Simulation summary

We ran HSE06+D3(BJ) on alpha-SeO$_2$ (-1% biaxial strain in the (001) plane) (remark: without LO-TO splitting) and found that its highest optical phonon frequency at Γ is 973 cm-1.
We ran MACE-MPA-0 (machine-learned potential) on PdLaGe$_2$Si [I4mm, tetragonal] and found that its bulk modulus is 91 GPa.
When CuAl (C2/m) is measured, the volume is 14.03 Å³/atom (diffraction). We ran r2SCAN-L on CuAl [Pm-3m] and found that its atomic volume is 13.0 Å³ per atom.
We ran BEEF-vdW on RbKH$_2$I$_4$ [I422, tetragonal] and found that its average electron effective mass is 0.33 m_e.
When Sn$_3$Ni$_2$Cu$_4$Sb$_3$ [R32, rhombohedral] is calculated with DFT (PBEsol), the E$_{form}$ is -0.13 eV per atom.
We ran HSE03 on AlB [R$\bar{3}$m, rhombohedral] and found that its calculated VBM–CBM gap is 0.00 eV.
As measured, unstrained RuSi (P213) has a band gap of 0.31 eV (activated resistivity). We ran HSE12s on FeSi-type RuSi [P213] (+1.5% biaxial strain in the (001) plane) and found that its calculated E$_g$^dir is 0.795 eV.
When GaInB$_2$N$_4$ [I$\bar{4}$2m, tetragonal] (+1.6% uniaxial strain along [001]) is calculated with PBEsol on HSE06 bands + spin-orbit coupling, the one-third of the trace of the electron mobility tensor at 300 K is 597.8 cm² V⁻¹ s⁻¹, the electron mobility parallel to the applied stress at 300 K is 634.0 cm² V⁻¹ s⁻¹, the average μ$_e$ perpendicular to the stress direction at T = 300 K is 579.7 cm² V⁻¹ s⁻¹, the 300 K hole mobility μ$_p$, avg. over crystal directions is 82.39 cm² V⁻¹ s⁻¹, the longitudinal hole mobility μ$_h$ (along the stress, T = 300 K) is 80.64 cm² V⁻¹ s⁻¹ and the mean hole mobility transverse to the applied stress at 300 K is 83.27 cm² V⁻¹ s⁻¹.
When Al$_2$SrSe$_4$ [I422, tetragonal] is calculated with PET-OMat-S+D3(BJ) (machine-learned potential), the G$_{Hill}$ is 22.40 GPa, the Young's modulus (Voigt–Reuss–Hill average) is 55.25 GPa, the elastic modulus C$_{11}$ is 51.39 GPa, the elastic modulus C$_{12}$ is 22.21 GPa, the elastic modulus C$_{13}$ is 18.59 GPa and the elastic modulus C$_{33}$ is 99.21 GPa.
When InBaAs [P3m1, trigonal] is calculated with r2SCAN meta-GGA, the calculated E$_g$^dir is 0.922 eV.
We ran GAM on AlGa$_2$Pt$_2$ [P$\bar{3}$m1, trigonal] and found that its electronic density of states near the Fermi level (within about 0.2 eV) is 0.196 states/eV per atom.
When ordered Ga$_2$Se$_{0.5}$Te$_{2.5}$ [R$\bar{3}$m, rhombohedral] is calculated with vdW-DF3-opt1 (remark: doubtful: it relaxed to a cell whose proportions differ from the given one's by over 8%), the atomic volume is 25.2 Å³ per atom.
We ran r2SCAN+rVV10 on RuCoNbSi$_2$ [I$\bar{4}$m2, tetragonal] (remark: doubtful: it includes the strain energy of another functional's geometry) and found that its E$_{form}$ is -0.44 eV per atom.
When Li$_2$CsSb [Pmmn, orthorhombic] is calculated with DFT (PBEsol) (remark: doubtful), the mean electronic dielectric constant ε$_∞$ is 6.617 and the directionally averaged long-wavelength refractive index is 2.572.
We ran DFT (PBEsol) on Sr3CaSO3 [Pm-3m] (remark: doubtful: the cell and its end members may not have kept one structure) and found that its Sr$_3$CaO$_4$–Sr$_3$CaS$_4$ mixing energy (Pm$\bar{3}$m endmembers as reference) is 266.1 meV atom⁻¹.
We ran r2SCANh on Ag$_4$S$_3$O$_3$ [P1, triclinic] (+1% biaxial strain in the (100) plane) (remark: doubtful) and found that its calculated VBM–CBM gap is 0.78 eV.